Q: What does DFT-PBEsol give for LuScTa2O8 in P2?
A: The computed band gap is 4.15 eV.

Q: What does DFT (LDA) give for manganese dioxide (MnO₂) in P4₂/mnm (in the PtO₂ lattice)?
A: The D(E_F) is 0.569 states/eV per atom, the spin polarisation near the Fermi level is 99.69 % and the largest local spin magnetic moment μ_spin is 2.947 Bohr magnetons.
In experiments on unstrained MnO2 (P42/mnm), the ordered moment is 2.34 μB (for Mn).

Q: What does DFT-PBEsol give for BiGaPAs in P3m1 (in the InGaPAs lattice)?
A: The computed band gap is 0.00 eV.

Task: estimate the PET-OMAD-S (machine-learned potential) result for SnSi5 in Imm2.
Answer: bulk modulus B_0 76 GPa